DFT results

When Sr4Ga6O12S (space group I-43m) is calculated with MVS, the calculated minimum direct band gap is 3.496 eV.
When orthorhombic Rb2TlPO4 (space group Imm2) is calculated with DFT (r2SCAN), the median ħω of optical transitions is 10.11 eV.
When monoclinic Al5P2AsSb2 (space group Cm) is calculated with DFT-PBEsol (remark: doubtful: it relaxed to a cell whose proportions differ from the given one's by over 8%), the me* is 0.31 m_0.
When tetragonal TiNiZn4Cd2 (space group P4/mmm) (lattice fixed to that of MnNiZn4Cd2) is calculated with DFT (LDA), the average DOS within approximately ±0.2 eV of the Fermi level is 0.382 states/eV per atom.
When trigonal BaAl2Zr2O8 (space group P-3) is calculated with LAK, the calculated bandgap is 4.41 eV.
We ran GAM on rhombohedral Hg5Se4Te (space group R3m) and found that its atomic volume is 34.1 Å³ per atom.
We ran DFT-PBEsol on monoclinic In6Al3GaP10 (space group Pm) (-4.5% biaxial strain parallel to (100)) and found that its hole effective mass (harmonic mean over directions) is 0.227 m_0, its E_strained − E_unstrained is 46.78 meV per atom and its half-trace of the in-plane stress tensor (compression negative) is -7.317 GPa.
When monoclinic C3Si7 (space group Cm) is calculated with DFT-PBEsol, the average DOS within approximately ±0.2 eV of the Fermi level is 0.157 states/eV per atom.
When triclinic C4F4S3 (space group P-1) is calculated with rVV10, the lowest zone-center optical phonon frequency (negative if imaginary) is 36.59 1/cm.
We ran hybrid DFT (HSE06) on NaBe2Zn2P3 (space group R3m) (R3m order with 67% unlike pairs) and found that its calculated bandgap is 1.07 eV.
When monoclinic PtPd3P (space group C2/m) (+2% (001) biaxial strain, out-of-plane dimension fixed) is calculated with mBEEF, the calculated bandgap is 0.00 eV.
When cubic Cs2NaSmCl6 (space group Fm-3m) is calculated with DFT-PBEsol, the average DOS within approximately ±0.2 eV of the Fermi level is 1.118 states/eV per atom, the degree of spin polarisation around EF is 100 % and the maximum spin magnetic moment on a single atom is 5.045 μ_B.
We ran DFT-PBEsol on orthorhombic Ti3Co5Al4 (space group Pmm2) and found that its atomic volume is 12.7 Å³ per atom.
When orthorhombic Ti4Mn2Rh4Au2Al3Ga (space group Fmm2) is calculated with DFT (r2SCAN), the atomic volume is 14.2 Å³ per atom.
We ran r²SCAN+rVV10 on monoclinic Hf2TiTe6 (space group C2/m) (remark: doubtful: it includes the strain energy of another functional's geometry) and found that its formation energy from the elements is -0.92 eV per atom.
We ran hybrid DFT (HSE06) on rhombohedral CsDyS2 (space group R-3m) (lattice fixed to that of CsLuS2) and found that its average DOS within approximately ±0.2 eV of the Fermi level is 0.705 states/eV per atom, its degree of spin polarisation around EF is -100 % and its maximum spin magnetic moment on a single atom is 4.912 μ_B.
When rutile VO2 (space group P42/mnm) (spins parallel) is calculated with MS-PBEl, the maximum spin magnetic moment on a single atom is 1.122 μ_B.
When rhombohedral TlHF2 (space group R-3m) is calculated with DFT (r2SCAN), the calculated minimum direct band gap is 4.730 eV.
When tetragonal AuInGeS4 (space group I-4) is calculated with WC, the atomic volume is 23.4 Å³ per atom.
In experiments on Ta2SnO6 (Cc) at ambient pressure, the volume is 12.85 Å³/atom (diffraction). We ran MACE-MPA-0 (machine-learned potential) on thoreaulite (Ta2SnO6) (at 10 GPa) and found that its atomic volume is 12.3 Å³ per atom.
When ZnAg2SnS4 (space group I222) is calculated with PET-OMAD-S (machine-learned potential) (remark: doubtful: it relaxed to a cell whose proportions differ from the given one's by over 8%), the lowest zone-center optical phonon frequency (negative if imaginary) is 11.30 1/cm.
We ran hybrid DFT (HSE06) on hexagonal Ti3Co2Au3 (space group P-62m) (remark: doubtful: it includes the strain energy of another functional's geometry) and found that its formation energy from the elements is -0.29 eV per atom.
When hexagonal Co3Ni (space group P-6m2) (+1% biaxial strain parallel to (0001)) is calculated with WC, the magnetization M is 1.39 μB/atom.
When alpha-ditantalum carbide (+3% (11-20) biaxial strain, out-of-plane dimension fixed) is calculated with TASK, the average DOS within approximately ±0.2 eV of the Fermi level is 0.220 states/eV per atom.
When tetragonal VPd5Te (space group P4/mmm) (uniaxially strained by +0.75% along [001]) is calculated with DFT (r2SCAN), the magnetization M is 0.00 μB/atom.
When cubic Rb2InBiCl6 (space group Fm-3m) is calculated with hybrid DFT (HSE06), the formation energy from the elements is -1.41 eV per atom.
When orthorhombic SO2 (sulfurous anhydride) (space group Aea2) (uniaxially strained by -1% along [010]) is calculated with evGW0@r²SCAN, the calculated minimum direct band gap is 8.167 eV.
Experimentally, PbBPO5 (P3121) has a volume of 11.55 Å³/atom (diffraction). We ran DFT (r2SCAN) on trigonal PbBPO5 (lead borophosphate) (space group P3121) and found that its atomic volume is 11.9 Å³ per atom.
When rhombohedral Ru2CoAl4 (space group R-3m) is calculated with DFT (r2SCAN), the bulk modulus K is 168 GPa.
We ran rev-vdW-DF2 on orthorhombic Ti15Cd6Bi2As (space group Fmmm) and found that its average DOS within approximately ±0.4 eV of the Fermi level is 1.039 states/eV per atom.
When orthorhombic Rb3ReO4 (space group Imm2) (lattice fixed to that of Cs3ReO4) is calculated with hybrid DFT (HSE06), the calculated bandgap is 2.96 eV.
When monoclinic CeP5 (space group P21/m) is calculated with hybrid DFT (HSE06), the magnetization M is 0.17 μB/atom.